Calculated properties

When Y2PdMn3Sn4 in P-4m2 is calculated with DFT (r2SCAN), the net magnetic moment μ is 1.23 μB per atom.
Experimentally, NaCrSe2 (R-3m) at ambient pressure has a saturation moment per atom of 0.75 μB (single crystal, in a saturating field, 2 K, SQUID magnetometry). We ran hybrid DFT (HSE06) on NaCrSe2 in P-3m1 (at p = 3 GPa) and found that its net magnetic moment μ is 0.75 μB per atom.
When FeCo2PdNi4 in P-4m2 is calculated with DFT (LDA), the net magnetic moment μ is 1.10 μB per atom.
When VAl4 in Im-3m is calculated with DFT (r2SCAN), the net magnetic moment μ is 0.20 μB per atom.
When NpAl3 in Pm-3m (uniaxial strain ε = +3% along [110]) is calculated with LDA (VWN) (remark: not the ground state), the net magnetic moment μ is 0.96 μB per atom.
We ran GAM on Cr5Ir in P4/mmm (-3% biaxial strain in the (100) plane, other dimensions held) (remark: doubtful) and found that its net magnetic moment μ is 0.46 μB per atom.
We ran DFT (r2SCAN) on MgFeIrSn in F-43m and found that its net magnetic moment μ is 0.59 μB per atom.
We ran DFT (LDA) on MnFe2Pt in I-4m2 (keeping the MoFe2Pt lattice) (remark: doubtful) and found that its net magnetic moment μ is 0.44 μB per atom.
We ran DFT (r2SCAN) on Sr2RuFeO6 in C2/m (uniaxial strain ε = +1% along [100]) and found that its net magnetic moment μ is 0.80 μB per atom.
When C4H10Br2CuN10 in P-1 (at p = 8 GPa) is calculated with rVV10, the net magnetic moment μ is 0.04 μB per atom.
We ran DFT-PBEsol on Mn3Al2Ge in Cmmm and found that its net magnetic moment μ is 1.08 μB per atom.
We ran DFT (LDA) on IrCoAl2 in P4/mmm (under biaxial strain of +1% in the (001) plane) and found that its net magnetic moment μ is 0.00 μB per atom.
When La4Ni3PtO10 in P-1 (-3% equibiaxial strain in (001), other strain components zero) is calculated with HSEsol, the net magnetic moment μ is 0.22 μB per atom.
We ran DFT (r2SCAN) on SrNiF4 in Cmcm (keeping the SrHgF4 lattice) and found that its net magnetic moment μ is 0.33 μB per atom.
When TiNbCd8 in P4/m is calculated with DFT (r2SCAN), the net magnetic moment μ is 0.45 μB per atom.
When MnFe5 in Amm2 is calculated with DFT (r2SCAN), the net magnetic moment μ is 2.63 μB per atom.